{"compound": "chalcopyrite CuGaSe2", "method": "PET-OMAD-S (machine-learned potential)", "volume [Å³/atom]": 21.5, "observed": "volume 21.76 Å³/atom (293 K, diffraction)"}
{"compound": "hexagonal InSn", "space_group": "P-6m2, No. 187", "system": "3/3 superlattice", "method": "vdW-DF3-opt1", "density of states within about 0.4 eV of the Fermi level [states/eV per atom]": 0.548}